Computed values

[vdW-DF-cx] alpha-Ga2O3 [R-3c]: electron band mass = 0.22 m_e; vs observed: Ga2O3 (alpha (corundum, rhombohedral), R-3c): electron mass 0.316 m_e (film, along c, infrared ellipsometry)
[optB88-vdW] Ga2AlN3 [No. 71], uniaxial ε_[001] = +1%, ε⊥ = 0: electron band mass = 0.28 m_e
[r2SCAN] Zn4SiGe3N8 [No. 1], ε_[010] = +2.4%, uniaxial: electron band mass = 0.23 m_e
[revPBE] Si5Ge3 [P-43m], +1.2% biaxial strain in the (111) plane: electron band mass = 0.33 m_e
[PBEsol] CdHgZr2S6 [No. 155], +1.6% (0001) biaxial strain, out-of-plane dimension fixed: electron band mass = 0.40 m_e
[PBE+D3(BJ)] WSSe [P-3m1], -2% biaxial strain in the (0001) plane (remark: doubtful: the gap is so narrow that the bands may be inverted): electron band mass = 0.58 m_e
[WC] Pb3S2Se [No. 164] (remark: doubtful): electron band mass = 0.12 m_e
[PBE] Ge2Bi2Te5 [No. 8] (remark: doubtful: the gap is so narrow that the bands may be inverted): electron band mass = 0.10 m_e
[LDA] BaSrZr2O6 [No. 38], ε_[010] = +0.75%, uniaxial: electron band mass = 0.50 m_e
[LDA (VWN)] BaAl2HfO6 [No. 123]: electron band mass = 0.53 m_e
[PBE+D4] CsAgO [No. 139]: electron band mass = 0.50 m_e
[mBJ] BaSnF6 [No. 148], +1.5% (0001) biaxial strain, out-of-plane dimension fixed: electron band mass = 0.97 m_e
[PBEsol] MgZn3O4 [No. 156], biaxially strained by -2% in the (0001) plane: electron band mass = 0.20 m_e
[r2SCAN] CaMg2Bi2 [No. 164], ε_[0001] = -1.5%, uniaxial: electron band mass = 0.30 m_e
[PBEsol] wolframite-type MgWO4 [No. 13], biaxially strained by -2% in the (010) plane: electron band mass = 1.84 m_e
[r2SCAN] Sc2AlIn3N6 [C2/m], +3.38% shear strain between [100] and [010]: electron band mass = 0.23 m_e